DFT results

| Formula | Symmetry | System | Method | Remark | Result | lab value |
|---|---|---|---|---|---|---|
| PbCdPF | P4/nmm | neutral Cd-on-Pb antisite, 32-atom cell | r2SCAN+rVV10 | - | mean outward shift of the defect site's first shell of neighbours -0.100 Å; largest shift of a host atom 0.122 Å | - |
| ordered Hf0.5Zr0.5N(100) | Pmmn | film 7.9 angstroms in thickness | DFT-PBE | doubtful: it includes the strain energy of another functional's geometry | surface energy 2.56 J/m² | - |
| TiPdGe(10-10) | P-62m | film 9.5 angstroms in thickness | DFT-PBE | doubtful: it includes the strain energy of another functional's geometry | surface energy 1.71 J/m² | - |
| Pb2Ti2P3F3 | P2/m | C incorporated on the P sublattice (site 1 of 2), substitution level 1/9 | PET-OMAD-S (machine-learned potential) | - | substitution energy 2.20 eV | - |
| orthorhombic Cd2SnO4(010) | - | film 5.0 angstroms in thickness | DFT-PBEsol | - | surface energy 0.94 J/m² | - |
| CoFe | Imma | (001) surface, 4.0 Å film | PET-OMat-S (machine-learned potential) | - | surface energy 2.23 J/m² | - |
| Sn7ZnO8 | Cm | sheet, 1 layer | PBE+D3(BJ) | doubtful | electron effective mass 2.22 electron masses | - |
| Sr2VO4 | - | (001) film, about 13 Å thick | DFT (LDA) | - | work function 2.13 eV | - |
| MgZn2S3(010) | Cm | film 17.2 angstroms in thickness | SCAN | - | calculated band gap 3.23 eV | - |
| Pt | Fm-3m | - | DFT-PBE | - | lattice constant a 3.968 Å; density 20.74 g/cm³; mean distance to the nearest neighbour 2.806 Å; shortest distance between two atoms 2.806 Å | a = 3.92 Å (fcc), density = 21450 kg/m³ (cubic, 293 K) |
| Rh2O3(II)-type Ga2O3 | - | - | DFT-PBE | - | volume 9.8 Å³ per atom | Ga2O3 (C2/m): volume = 10.44 Å³/atom (273 K, diffraction) |
| Sb2Se3 | Pnma | freestanding sheet, 2L | PBE+D3(BJ) | - | mean distance to the nearest neighbour 2.677 Å; height between the outermost atoms 11.23 Å; mean spacing of the layers 5.963 Å | - |